B20 NiSi [P213] by r²SCAN => average volume per atom 11.1 Å³/atom; vs observed: NiSi (Pnma): volume 12.15 Å³/atom (diffraction)
InAlS3 [#8] by HSE06@PBE => computed band gap 2.43 eV
CuGa4 [Im-3m] by GGA-PBEsol => near-Fermi-level density of states (DOS, window half-width ≈ 0.4 eV) 0.391 states/eV per atom, highest Γ-point phonon frequency of the simulation cell 274.3 cm⁻¹
HfScB2 [Pmc21] by GGA-PBE => near-Fermi-level density of states (DOS, window half-width ≈ 0.2 eV) 0.655 states/eV per atom
wurtzite InN [P63mc], +1% biaxial strain in the (11-20) plane by PW91 => E_strain 1.939 meV/atom, mean in-plane stress σ_∥ (positive = tensile) 1.891 GPa
Pd4GeTi [#187] by GGA-PBE => near-Fermi-level density of states (DOS, window half-width ≈ 0.2 eV) 0.731 states/eV per atom
IrCu5Al6 [#47] by MACE-MPA-0 (machine-learned potential) (remark: without LO-TO splitting) => top zone-centre optical mode 343 cm⁻¹
In2Ge2O7 [Fd-3m] by PBE+D3 => computed smallest direct gap 1.545 eV; vs observed: In2Ge2O7 (C2/m): band gap 4.43 eV
Ta8Nb2B5 [C2/m] by GGA-PBEsol => computed band gap 0.00 eV
bismuth trifluoride [#62], under biaxial strain of -4.5% in the (001) plane, other dimensions fixed by HSE06@PBE => computed smallest direct gap 6.065 eV
CdZnGa4O8 [#216] by MACE-MPA-0 (machine-learned potential) => average volume per atom 11.4 Å³/atom
MgZn6O7 [#160] by GGA-PBEsol => hole conductivity effective mass (directional harmonic mean) 0.513 m_0
TiV2W3N6 [#44], uniaxially strained by -1.5% along [001] by MACE-MPA-0 (machine-learned potential) => E_strain 3.255 meV/atom, uniaxial normal stress (compression negative) -7.499 GPa
Mo2V2S5Se3 [#156], uniaxially strained by +1.6% along [1-100] by PBE+D3(BJ) => near-Fermi-level density of states (DOS, window half-width ≈ 0.4 eV) 0.270 states/eV per atom, spin polarization near the Fermi level -19.44 %, largest single-site spin moment (m_max) 0.786 μB, E_strain 2.403 meV/atom, uniaxial normal stress (compression negative) 2.734 GPa
ordered FeSn0.25Ge1.75 [#38], ε_biax = -2% in the (100) plane by GGA-PBE => near-Fermi-level density of states (DOS, window half-width ≈ 0.4 eV) 0.592 states/eV per atom, spin polarization near the Fermi level -33.30 %, largest single-site spin moment (m_max) 1.129 μB
LaYC2I2 [#8], ε_biax = +1.2% in the (001) plane by PBE+D3(BJ) => average volume per atom 26.1 Å³/atom
manganese selenide [#194] by GGA-PBE (remark: not the ground state) => average volume per atom 19.0 Å³/atom; vs observed: MnSe (P63mc): volume 24.70 Å³/atom (diffraction)
ordered Ga0.5Al0.5N [#123] by GGA-PBEsol => energy relative to the ordered Pm structure 10.66 meV/atom
RbPbI2Br [#47], external pressure of 8 GPa by SCAN => computed band gap 0.50 eV
CuInTe2 [I-42d] by GGA-PBEsol => elastic constant C44 28.21 GPa, ν_VRH 0.320, polycrystalline longitudinal elastic wave velocity v_l 3.581 km s⁻¹, polycrystalline transverse sound velocity 1.844 km s⁻¹, θ_D^el 198.8 K; vs observed: Poisson's ratio 0.313, longitudinal speed of sound 3.52 km/s (at room temperature, by ultrasonic pulse-echo, on a polycrystal), transverse speed of sound 1.853 km/s (polycrystal, 295 K, ultrasonic pulse-echo), Debye temperature 195 K (chalcopyrite, calorimetric, 0 K value, low-temperature specific heat)
TiSiC2 [P3m1], +2% biaxial strain in the (0001) plane, other dimensions held by LDA => computed band gap 1.07 eV
ordered Hg0.5Zn0.5Se [#156] by GGA-PBE (remark: without LO-TO splitting) => top zone-centre optical mode 207 cm⁻¹
Pb5GeSi2 [#8], lattice fixed to that of Sn5GeSi2 by r²SCAN => near-Fermi-level density of states (DOS, window half-width ≈ 0.2 eV) 0.113 states/eV per atom
ordered MoS0.5Se1.5, 2D form, uniaxial strain ε_xx = +1.6%, x ∥ shortest lattice vector by r²SCAN (remark: doubtful) => E_vac − E_CBM 3.85 eV